First-principles data

Calculations on intermetallic Ni4AuAl3 [No. 123] with r²SCAN yield a bulk modulus B0 of 180 GPa.
With r2SCAN+rVV10, we obtain for CaSnO3 (calcium tin oxide) [No. 62] a bulk modulus B0 of 170 GPa. Measurements on CaSnO3 (Pnma) find a bulk modulus of 163 GPa (GdFeO3-type perovskite, isothermal, from high-pressure compression).
Calculations on Nb9O21(AsO4) [C2] with r2SCAN+rVV10 yield a bulk modulus B0 of 166 GPa.
Calculations on TiAl2Ca3Si3O13F2 [No. 9] with r²SCAN yield a bulk modulus B0 of 134 GPa.
With r²SCAN, we obtain for Rb2CaF4 [I4/mmm] a bulk modulus B0 of 41 GPa.
Calculations on CrMo31O48 (chromium molybdenum oxide) [No. 146] with r2SCAN+U yield a bulk modulus B0 of 197 GPa.
Calculations on intermetallic NiAuSn2 [No. 164] with LDA yield a bulk modulus B0 of 124 GPa.
Calculations on Lu7Nb8WC16 (lutetium niobium tungsten carbide) [No. 2] with r²SCAN yield a bulk modulus B0 of 229 GPa.
Calculations on pyrite-type MgSe2 [Pa-3] with r2SCAN+rVV10 yield a bulk modulus B0 of 57 GPa.
Calculations on HfNi3Si2 (hafnium nickel silicide) [No. 12] with r²SCAN yield a bulk modulus B0 of 197 GPa.
Calculations on AgCdGaS3 (silver cadmium gallium sulfide) [No. 8] with r2SCAN+rVV10 yield a bulk modulus B0 of 67 GPa.
Calculations on hübnerite (WMnO4) with r2SCAN+U yield a bulk modulus B0 of 139 GPa. Experiment gives it a bulk modulus of 131 GPa (single crystal, high-pressure single-crystal diffraction of Macavei and Schulz).
With GGA-PBEsol, we obtain for Hf15CuGe16 (hafnium copper germanide) [No. 8] a bulk modulus B0 of 131 GPa.
Calculations on Y6FeSb2 (yttrium iron antimonide) [No. 189] with r2SCAN+rVV10 yield a bulk modulus B0 of 63 GPa.
With r²SCAN, we obtain for intermetallic Ru3Rh5 [No. 25] a bulk modulus B0 of 302 GPa.
Calculations on Sr2O2F2 [No. 12] with r2SCAN+rVV10 yield a bulk modulus B0 of 82 GPa.